Calculated properties

| Compound | Space group | System | Functional | Average volume per atom [Å^3/atom] | expt. |
|---|---|---|---|---|---|
| MgAs2 | I4122 | - | DFT-r2SCAN | 24 | - |
| tetragonal AlCr₄InMn₆ | P4/mmm | 1:1 superlattice | DFT-PBEsol | 12 | - |
| Cu3Au-type Ir₃Zr | - | - | MACE-MPA-0 (machine-learned potential) | 16 | volume 15.33 Å³/atom (diffraction) |
| trigonal Ge₂Hf₃NZr₃ | P31m | 1:1 superlattice | PET-MAD-S 1.6 (machine-learned potential) | 20 | - |
| trigonal BrClH₂O₂PbSr | P3m1 | 1:1 superlattice | SCAN | 19 | - |
| trigonal Ir₂Pb₃ | P3̄m1 | - | optB88-vdW | 24 | - |
| orthorhombic CoPt₄Rh | Cmme | 2:2 superlattice | PET-OMat-S (machine-learned potential) | 15 | - |
| orthorhombic NiRhTa₂ | Pmm2 | 1:1 superlattice | AM05 | 15 | - |